compound, symmetry, system, functional, result, measured
tetragonal La2RhPt3Sn4, P-4m2, external pressure of 2 GPa, DFT-r2SCAN, V/N 22.2 Å^3/atom, -
orthorhombic Ru2Ir3Co, Amm2, uniaxially strained by -1% along [100], SevenNet-0 (machine-learned potential), V/N 13.8 Å^3/atom, -
hexagonal ZrRhGa, P-62m, -, DFT-r2SCAN, electronic density of states near the Fermi level (within about 0.2 eV) 0.567 states/eV per atom; VRH shear modulus G 50.55 GPa; Young's modulus (Voigt–Reuss–Hill average) 137.3 GPa; stiffness matrix element C11 248.9 GPa; stiffness matrix element C12 121.8 GPa; stiffness matrix element C13 146.4 GPa, -
cubic VPt7, Fm-3m, external pressure of 4 GPa, DFT-r2SCAN, unit cell dimension a 7.818 Å; density ρ 19.69 g/cm³; avg. NN distance rNN 2.764 Å; d_min(V–first shell) 2.764 Å; maximum first-shell V–neighbour separation r_max 2.764 Å; volume change -1.493 %, -
cubic Fe, Fm-3m, [001]–[110] shear strain: +2.4%, DFT-r2SCAN, electronic density of states near the Fermi level (within about 0.2 eV) 0.771 states/eV per atom; mean magnitude of the group velocity on the Fermi surface 4.038 10⁵ m/s; spin polarisation in the vicinity of the Fermi level -67.58 %; max. atomic spin moment ms 2.549 μB; E_strain 296.3 meV atom⁻¹, "unstrained Fe (γ, Fm-3m): ordered moment = 0.7 μB (for Fe, neutron diffraction)"
orthorhombic RhAuCu4, Pmmm, (001) in-plane biaxial strain of +1.5%, PET-OMAD-S (machine-learned potential), V/N 12.9 Å^3/atom, -
tetragonal ZrPd, P4/nmm, -, DFT-r2SCAN, bulk modulus B 130 GPa, -
orthorhombic TcPt3O6, Cmmm, -, vdW-DF3-opt1, electronic density of states near the Fermi level (within about 0.2 eV) 0.462 states/eV per atom, -
orthorhombic In2O3, Cmcm, -, evGW0@r²SCAN, calculated minimum vertical band gap 1.715 eV, "In2O3 (Ia-3): optical gap = 3.7 eV (roughly, the onset of strong absorption, above a weak onset, at an unstated temperature)"
2H-CuAlO2, P6_3/mmc, -, DFT-r2SCAN, calculated minimum vertical band gap 2.866 eV, -
orthorhombic YTaO4, Cmc2_1, -, DD-r²SCANH, calculated band gap 5.78 eV, "YTaO4 (P2/c): optical gap = 5.1 eV (at an unstated temperature, from absorption and luminescence, on a powder)"
cubic NaBaHgBi, F-43m, (111) in-plane biaxial strain of +0.5%, PET-OMAD-S (machine-learned potential), V/N 32.4 Å^3/atom, -